{"compound": "MgCrF5", "space_group": "#15", "method": "HSE", "largest single-site spin moment (m_max) [μ_B]": 2.856}
{"compound": "ordered Ca2NCl0.5I0.5", "space_group": "#166", "method": "r²SCAN", "calculated E_gap [eV]": 2.69}
{"compound": "Au4Ag2Sn3", "space_group": "C2/m", "method": "HSE", "calculated E_gap [eV]": 0.00}
{"compound": "ordered Mo0.5W0.5C", "space_group": "#187", "method": "r²SCAN", "Debye temperature (elastic) [K]": 720.1}
{"compound": "Cr7Ge", "space_group": "#200", "system": "+2% biaxial strain in the (111) plane, other dimensions held", "method": "LDA", "DOS within ~0.2 eV of EF [states/eV per atom]": 1.008}
{"compound": "VRh7", "space_group": "#187", "method": "r²SCAN", "volume per atom [Å3/atom]": 13.6}
{"compound": "ZrScTi2V2Ru2", "space_group": "#115", "method": "MS-PBEl", "magnetic moment [μB/atom]": 0.00}
{"compound": "H8P2ClF", "space_group": "F-43m", "method": "GGA-PBEsol", "remark": "doubtful", "hole effective mass mh* harmonically averaged over directions [mₑ]": 1.284}
{"compound": "sodium orthophosphate", "space_group": "#62", "method": "r²SCAN", "enthalpy of formation [eV per atom]": -2.35, "experiment": "Na3PO4 (tetragonal, P-421c): formation enthalpy -1917 kJ/mol (298 K)"}
{"compound": "Ta3Ni", "space_group": "#223", "method": "AM05", "volume per atom [Å3/atom]": 15.9}
{"compound": "VSn", "space_group": "#139", "method": "WC", "DOS within ~0.2 eV of EF [states/eV per atom]": 0.821, "mean magnitude of the group velocity on the Fermi surface [10⁵ m/s]": 2.951}
{"compound": "W3CrB4", "space_group": "#44", "system": "-1.5% uniaxial strain along [100]", "method": "PBEsol+DMFT", "maximum PM-phase persistent d-shell moment [μ_B]": 0.446, "largest instantaneous d-electron local moment [μ_B]": 1.948, "quasiparticle mass enhancement factor m*/mb": 1.210}
{"compound": "Y4Pt4GaSn", "space_group": "#128", "method": "OFR2", "remark": "doubtful: it includes the strain energy of another functional's geometry", "relative energy E_rel (reference: P4/m ordering) [meV atom⁻¹]": -3.461}
{"compound": "RhCo2Ni8", "space_group": "C2/m", "system": "-2.4% biaxial strain in the (010) plane", "method": "WC", "calculated E_gap [eV]": 0.00}
{"compound": "ordered Rb0.75K0.25InBiH", "space_group": "#160", "system": "on the lattice of Rb3KIn4Sb4H4", "method": "r²SCAN", "remark": "doubtful", "hole effective mass mh* harmonically averaged over directions [mₑ]": 0.153}
{"compound": "K2PdS2", "space_group": "#36", "method": "revTPSS", "calculated minimum direct band gap [eV]": 1.654}
{"compound": "GeAs4STe6", "space_group": "#164", "system": "+0.5% biaxial strain in the (0001) plane", "method": "r²SCAN0", "calculated E_gap [eV]": 1.02}
{"compound": "V3WTi2C6", "space_group": "#164", "method": "r²SCAN", "ρ [g/cm^3]": 7.311, "mean nearest-neighbor separation [angstrom]": 2.106, "a-axis lattice constant [angstrom]": 2.996, "unit cell dimension c [angstrom]": 14.74, "average of the 6 shortest interatomic distances from the V site [angstrom]": 2.095}
{"compound": "C31H19N3", "space_group": "#9", "system": "-1% biaxial strain in the (001) plane", "method": "PET-OMAD-S+D3(BJ) (machine-learned potential)", "volume per atom [Å3/atom]": 9.6, "experiment": "unstrained C31H19N3 (Cc): volume 10.31 Å³/atom (102 K, diffraction)"}
{"compound": "TiAu4", "space_group": "#87", "system": "-1% biaxial strain in the (001) plane", "method": "GGA-PBEsol", "strain-induced change in total energy [meV atom⁻¹]": 1.221, "mean biaxial stress (tension positive) [GPa]": -0.950}
{"compound": "Cs4KCuO2S", "space_group": "#123", "method": "SCAN+rVV10", "conduction-band effective mass [mₑ]": 0.59}
{"compound": "PdFeCl4", "space_group": "#82", "system": "spins parallel", "method": "WC", "volume per atom [Å3/atom]": 25.0}
{"compound": "MoPd4", "space_group": "#166", "method": "HSE", "DOS within ~0.2 eV of EF [states/eV per atom]": 0.770, "polycrystalline shear modulus in the Voigt-Reuss-Hill approximation [GPa]": 45.46, "Hill Young's modulus EH [GPa]": 126.8, "C11 [GPa]": 280.7, "C12 [GPa]": 217.9, "C13 [GPa]": 115.3}
{"compound": "HfTa2VS8", "space_group": "P2/m", "method": "r²SCAN+rVV10", "DOS within ~0.4 eV of EF [states/eV per atom]": 0.354, "spin polarisation near the Fermi level [%]": 40.76, "largest single-site spin moment (m_max) [μ_B]": 1.676}
{"compound": "CrCo4Ga3", "space_group": "#47", "method": "r²SCAN", "remark": "doubtful", "magnetic moment [μB/atom]": 0.50, "experiment": "CoCr0.25Ga0.75 (alloy): saturation moment per atom 0.35 μB (0 K, quenched, bulk magnetic measurements)"}
{"compound": "CuBiS", "space_group": "P1", "method": "PET-OMat-S (machine-learned potential)", "bulk modulus B0 [GPa]": 29}
{"compound": "Al7PN2Sb4", "space_group": "#160", "method": "GGA-PBEsol", "DOS within ~0.4 eV of EF [states/eV per atom]": 0.189}
{"compound": "Cu2RhI6", "space_group": "#148", "method": "r²SCAN+D3(BJ)", "DOS within ~0.2 eV of EF [states/eV per atom]": 1.112, "C11 [GPa]": 44.50, "C12 [GPa]": 44.40, "C13 [GPa]": 10.94, "C33 [GPa]": 23.75, "C44 [GPa]": 3.01}
{"compound": "Y6FeBi2", "space_group": "#189", "method": "PBEsol+DMFT", "maximum PM-phase persistent d-shell moment [μ_B]": 0.495, "largest instantaneous d-electron local moment [μ_B]": 1.933, "quasiparticle mass enhancement factor m*/mb": 1.124}
{"compound": "Au2CuAlTe4", "space_group": "#39", "method": "r²SCAN", "enthalpy of formation [eV per atom]": -0.20}
{"compound": "PdNiGe2", "space_group": "P4mm", "method": "MN12-L", "DOS within ~0.2 eV of EF [states/eV per atom]": 0.254, "mean magnitude of the group velocity on the Fermi surface [10⁵ m/s]": 6.803}
{"compound": "C4H6I2N2Zn", "space_group": "#63", "method": "MS1", "remark": "doubtful", "hole effective mass mh* harmonically averaged over directions [mₑ]": 1.260}